When LaScTaNbO8 (I-4) is calculated with SevenNet-l3i5+D3(BJ) (machine-learned potential), the mean atomic volume is 12.6 Å3/atom.
We ran EAM (force field) on Ti2W3 (C2/m) and found that its mean atomic volume is 16.7 Å3/atom.
We ran EAM (force field) on TiAgAl2 (P4/mmm) (remark: doubtful: it relaxed to a cell whose proportions differ from the given one's by over 8%) and found that its mean atomic volume is 17.3 Å3/atom.
We ran PBE on LaYSb2 (R-3m) and found that its mean atomic volume is 32.4 Å3/atom.
When Nb2ZrTiO8 (I-42m) is calculated with MACE-MPA-0 (machine-learned potential), the mean atomic volume is 11.1 Å3/atom.
Measurements on La2O3 (Ia-3) find a volume of 18.62 Å³/atom (diffraction). We ran r2SCAN+D3(BJ)-ATM on A-type lanthanum oxide and found that its mean atomic volume is 16.3 Å3/atom.
When PtNiSi2 (Pmn21) is calculated with PET-OMat-S (machine-learned potential), the mean atomic volume is 13.8 Å3/atom.
We ran PET-OMat-S+D3(BJ) (machine-learned potential) on In4AlAs2Sb3 (R3m) and found that its mean atomic volume is 31.2 Å3/atom.
When AgCoGaO3 (Pmn21) is calculated with PBE, the mean atomic volume is 12.0 Å3/atom.
Experiment gives WO3 (P21/c) a volume of 13.22 Å³/atom (diffraction). We ran r2SCAN on cubic tungsten trioxide and found that its mean atomic volume is 13.7 Å3/atom.
When Sc2CN (P4/mmm) is calculated with PET-MAD-S 1.6 (machine-learned potential), the mean atomic volume is 12.0 Å3/atom.
When Pb2SSe (Pmn21) is calculated with MACE-MPA-0 (machine-learned potential), the mean atomic volume is 28.9 Å3/atom.
As measured, RuS2 (Pa-3) has a volume of 14.72 Å³/atom (diffraction). We ran PET-OMAD-S (machine-learned potential) on ruthenium disulfide (Pnnm) and found that its mean atomic volume is 15.0 Å3/atom.
In the lab, Li (Fm-3m) shows a volume of 21.35 Å³/atom (diffraction). When face-centered cubic lithium is calculated with PBEsol, the mean atomic volume is 20.0 Å3/atom.
When Hf4N3 (I4/mmm) is calculated with r2SCAN+D3(BJ), the mean atomic volume is 13.1 Å3/atom.
When Ca12Si3GeO4 (Pmm2) is calculated with PBE+D3(BJ), the mean atomic volume is 20.7 Å3/atom.
When MgSn5O6 (Pmm2) is calculated with r2SCAN+D3(BJ), the mean atomic volume is 17.2 Å3/atom.
Measurements on Li2ZnCl4 (Fd-3m) find a volume of 19.77 Å³/atom (diffraction). We ran PBEsol on Li2ZnCl4 (Fd-3m) and found that its mean atomic volume is 19.2 Å3/atom.
In the lab, In2O3 (R-3c) shows a volume of 12.61 Å³/atom (diffraction). We ran SevenNet-0 (machine-learned potential) on indium oxide (C2/m) and found that its mean atomic volume is 13.8 Å3/atom.
Experiment gives Si (Fd-3m) a volume of 20.02 Å³/atom (diffraction). We ran PET-OMAD-S (machine-learned potential) on lonsdaleite silicon and found that its mean atomic volume is 20.0 Å3/atom.
When ordered W0.5Mo0.5O3 (Amm2) is calculated with rev-vdW-DF2, the mean atomic volume is 12.7 Å3/atom.
When ordered SiS0.25Se1.75 (C2) is calculated with PBE, the mean atomic volume is 27.0 Å3/atom.
Experimentally, TiN (Fm-3m) has a volume of 9.49 Å³/atom (diffraction). We ran PBEsol on osbornite (titanium nitride) and found that its mean atomic volume is 9.3 Å3/atom.
We ran PBEsol on Ga2AlPAs2 (P3m1) and found that its mean atomic volume is 21.9 Å3/atom.